Calculated properties

- InAu₂Ag₂ (C2/c): r²SCAN bulk modulus 109 GPa
- Sc₆O₅ (C2/m): r²SCAN bulk modulus 166 GPa
- VFe (Pm-3m): r²SCAN bulk modulus 108 GPa [lab value: bulk modulus = 176 GPa (ultrasonic pulse-echo)]
- Be₂Mn (P6₃/mmc): r²SCAN bulk modulus 104 GPa